First-principles data

Experiment gives Co2Zr (Fd-3m) a formation enthalpy of -107 kJ/mol (298 K, direct synthesis calorimetry). Calculations on C15 Co₂Zr with r2SCAN yield a formation energy of -0.21 eV/atom.
Calculations on InBa₂N (space group Cmcm, no. 63) with r2SCAN+rVV10 yield a formation energy of -0.59 eV/atom.